Calculated properties

When the Ta-Ru-Cu compound TaRu₂Cu [#225] is calculated with SCAN, the calculated band gap is 0.0 eV.
When CuGaSn₂O₆ (copper gallium tin oxide) [#146] is calculated with MACE-MPA-0 (machine-learned potential), the lowest optical phonon at the zone centre (negative if imaginary) is 59.31 cm⁻¹.
When GaAl3N4 [R3m] (on the lattice of InAl3N4) is calculated with HSE, the calculated band gap is 3.7 eV. When Al0.75Ga0.25N (alloy, wurtzite, P63mc) is measured, the band gap is 5.25 eV (film, 300 K, deep-UV photoluminescence).
We ran revM11 on Cd3SSe2 [P3m1] and found that its calculated smallest direct gap is 5.959 eV.
We ran PBEsol+DMFT on La3RuZn2 [P4/mmm] and found that its calculated band gap is 0.0 eV.
We ran GGA-PBEsol on Al₂As₂GaSb [#119] and found that its calculated band gap is 0.9 eV.
When CsAuTe (cesium gold telluride) [#63] is calculated with PBEsol+D3(BJ), the mean electronic relative permittivity is 5.712 and the long-wavelength refractive index (mean over directions) is 2.390.
We ran optB88-vdW on Y3ScO6 [R-3] (+1% uniaxial strain along [11-20]) and found that its calculated smallest direct gap is 4.638 eV.